DFT results

hexagonal close-packed palladium, (0001) face, film 18.5 angstroms in thickness by GGA-PBE → density of states within about 0.2 eV of the Fermi energy 2.423 states/eV per atom
lithium tantalate [Cmcm] by PET-OMat-S (machine-learned potential) → cell volume per atom 14.3 Å^3/atom; vs experiment: LiTaO3 (R3c): volume = 10.56 Å³/atom (diffraction)
LiTi₂O₄ [Imm2] by r²SCAN+D3(BJ) (remark: doubtful: it includes the strain energy of another functional's geometry) → ΔEf -3.10 eV per atom
Ti₅NbN₆ [C2/m], (100) face, film 9.0 angstroms in thickness by r²SCAN → density of states within about 0.2 eV of the Fermi energy 0.428 states/eV per atom
TaNbN [P3m1], neutral V_Ta, periodic cell with 27 atoms by GGA-PBEsol → mean outward relaxation of the nearest neighbours around the defect 0.058 Å, max. displacement of host atoms 0.075 Å
AgSnTeSe [R3m], (112̄0) face, film 8.4 angstroms in thickness by GGA-PBE → electron affinity 4.75 eV
Nb₂Ti₂CN₃ [Cmmm], neutral V_N (next to 2 Nb and 4 Ti), 32-atom host supercell, chemical potentials taken from the elemental phases by GGA-PBEsol → defect formation energy 2.04 eV
PbCdSeTe [R3m], (112̄0) face, film 4.3 angstroms in thickness by GGA-PBE → calculated energy band gap 1.51 eV
W₂MoGeSi₅ [Cm], (010) face, film 4.6 angstroms in thickness by GGA-PBE → vacuum work function 4.63 eV
alpha-titanium, (0001) face, film 11.5 angstroms in thickness by GGA-PBEsol → density of states within about 0.2 eV of the Fermi energy 1.419 states/eV per atom
B1 rubidium bromide, (110) face, film 14.5 angstroms in thickness by LDA → E_surf 0.33 J/m^2
ordered Hf₀.₅Zr₀.₅SSe [Cm] by r²SCAN+D3(BJ) → cell volume per atom 23.9 Å^3/atom
Ba₃ZrRu₂O₉ [P6₃/mmc], neutral V_O (next to 2 Ru), periodic cell with 30 atoms by GGA-PBEsol → density of states within about 0.4 eV of the Fermi energy 0.459 states/eV per atom
thorium oxyselenide [P4/nmm], neutral V_Se, periodic cell with 24 atoms by r²SCAN (remark: doubtful) → total spin magnetic moment of the cell 0.222 μ_B, max. atomic spin moment ms 0.007 μ_B
TiVO4 [Cmmm], (010) surface, 6.6 Å film by GGA-PBE → ionization potential (IP) 5.28 eV
YAl₂Si₂ [P3̄m1], (112̄0) face, film 10.4 angstroms in thickness by r²SCAN+SOC → DOS at EF 0.282 states/eV per atom